Simulation summary

1T-tantalum diselenide, -2% biaxial strain in the (0001) plane / PBEsol / density of states within about 0.2 eV of the Fermi energy 0.476 states/eV per atom / Fermi velocity averaged over the Fermi surface 5.956 10⁵ m/s
InGaNSb (Pmm2, no. 25) / PBEsol (remark: doubtful: the pseudopotential, basis or grid may have caused an error; without LO-TO splitting) / top zone-centre optical mode 529 cm^-1
zinc sulfide (ZnS) (P3m1, no. 156) / r2SCAN / computed minimum direct band gap 2.521 eV; vs experiment: ZnS (β, F-43m): band gap 3.54 eV (300 K)
HfGeSi2O8 (Pm, no. 6), +3% biaxial strain in the (010) plane / PBEsol / cell volume per atom 9.8 A^3/atom
AgCu4 (C2/m, no. 12), -1% biaxial strain in the (100) plane / PBEsol / density of states within about 0.2 eV of the Fermi energy 0.286 states/eV per atom / strain energy per atom 1.655 meV atom⁻¹ / direction-averaged in-plane stress σ_ip (positive for tension) -2.076 GPa
PdNi7Ge4Si4 (Pm, no. 6) / r2SCAN / computed E_gap 0.00 eV
BeHgZn2Te4 (Pm, no. 6) / PBEsol / directionally averaged hole effective mass (harmonic mean) 0.196 mₑ
In2O2ClBr (Pmm2) / SevenNet-0+D3(BJ) (machine-learned potential) / formation energy per atom -1.48 eV/atom
paraelectric lithium niobate, -3% biaxial strain in the (11-20) plane, other dimensions held / HSE06@PBE / computed E_gap 4.53 eV; vs experiment: unstrained LiNbO3 (R3c): band gap 4.0 eV (approximate value)
GeSi5N8 (Pm, no. 6), -1% uniaxial strain along [010] / HSE06@PBE / computed minimum direct band gap 5.890 eV
ScInO3 (R3c, no. 161), on the lattice of ScBiO3 / mBJ (remark: doubtful) / directionally averaged hole effective mass (harmonic mean) 3.550 mₑ
Ba2BiVO6 (P4/mmm, no. 123) / PBE / cell volume per atom 15.2 A^3/atom
Ge5SiN8 (F-43m, no. 216), -2% biaxial strain in the (001) plane / PBEsol / cell volume per atom 9.4 A^3/atom
Ni3Ag2CuSn2 (Pm), +1.5% biaxial strain in the (010) plane / MACE-MPA-0 (machine-learned potential) / cell volume per atom 15.4 A^3/atom
Cu2Al3 (P-3m1, no. 164), -0.8% biaxial strain in the (0001) plane / PBE / lowest ω_opt(Γ) (< 0 if imaginary) 123.8 cm^-1
B5AlN6 (R3, no. 146), -1% uniaxial strain along [0001] / PBE / strain averaged over the two transverse directions 0.133 %
1T'-tantalum ditelluride, +0.8% biaxial strain in the (001) plane / LDA / density of states within about 0.2 eV of the Fermi energy 0.384 states/eV per atom
β-cristobalite silica (Fd-3m, no. 227), -2.4% uniaxial strain along [111] / LDA (remark: without LO-TO splitting) / top zone-centre optical mode 1214 cm^-1; vs experiment: unstrained SiO2 (rutile (stishovite), P42/mnm): highest zone-centre phonon 967 cm⁻¹ (Raman scattering)
HfZr4N5 (I4/m, no. 87) / revPBE / density of states within about 0.2 eV of the Fermi energy 0.350 states/eV per atom / G_H 143.6 GPa / modulus of elasticity (Hill average) 358.4 GPa / C11 471.8 GPa / C12 135.4 GPa / C13 104.1 GPa
NiCu3 (Pmmm, no. 47), -3.6% biaxial strain in the (001) plane, other dimensions held / MACE-MPA-0 (machine-learned potential) / strain energy per atom 35.75 meV atom⁻¹ / direction-averaged in-plane stress σ_ip (positive for tension) -15.18 GPa
rutile GeO2 (P42/mnm), at 7.5 GPa / PBEsol / cell volume per atom 9.1 A^3/atom; vs experiment: GeO2 (P42/mnm) at ambient pressure: volume 9.21 Å³/atom (diffraction)
CuO2 (Fd-3m), at 4 GPa / PBE / density of states within about 0.4 eV of the Fermi energy 0.778 states/eV per atom / electron spin polarization in an energy window around E_F 62.19 % / highest spin moment of any atom 0.335 μB
PtFeCo (I4mm) / MACE-MPA-0 (machine-learned potential) (remark: doubtful: it relaxed to a cell whose proportions differ from the given one's by over 8%) / lowest ω_opt(Γ) (< 0 if imaginary) 114.8 cm^-1
Zr3TaAl2C2 (P3m1), +0.75% uniaxial strain along [0001] / CHGNet 0.3.0 (machine-learned potential) / strain energy per atom 0.297 meV atom⁻¹ / longitudinal stress in uniaxial tension (+) or compression (−) 0.778 GPa
SnGeSeTe (Pmc2_1, no. 26) / rev-vdW-DF2 (remark: doubtful: the gap is so narrow that the bands may be inverted) / directionally averaged hole effective mass (harmonic mean) 0.180 mₑ
Ta3NbO10 (Amm2), +0.5% uniaxial strain along [100] / PBE (remark: doubtful) / directionally averaged hole effective mass (harmonic mean) 8.952 mₑ
Na2S3 (Cmc21), on the lattice of Na2Se3 / r2SCANh / computed E_gap 2.04 eV
FeNiMn4O8 (P1, no. 1) / r2SCAN / computed lowest unoccupied minus highest occupied band energy on the Brillouin-zone sampling grid (can exceed the band gap, 0 if smaller than 0.1 eV) 0.00 eV
Na4Br3Cl (Pm-3m, no. 221), +2% biaxial strain in the (001) plane / PBEsol / cell volume per atom 25.7 A^3/atom
SnGe2SiO8 (P3, no. 143) / PBE / directionally averaged hole effective mass (harmonic mean) 2.829 mₑ
dinickel phosphide (Ni2P) (P-62m, no. 189), -3.6% uniaxial strain along [0001] / MACE-MPA-0 (machine-learned potential) / cell volume per atom 11.0 A^3/atom; vs experiment: unstrained Ni2P (P-62m): volume 11.17 Å³/atom (diffraction)
YVZr2 (P3m1), on the lattice of YHfZr2 / r2SCAN / density of states within about 0.4 eV of the Fermi energy 0.983 states/eV per atom / electron spin polarization in an energy window around E_F -1.08 % / highest spin moment of any atom 1.871 μB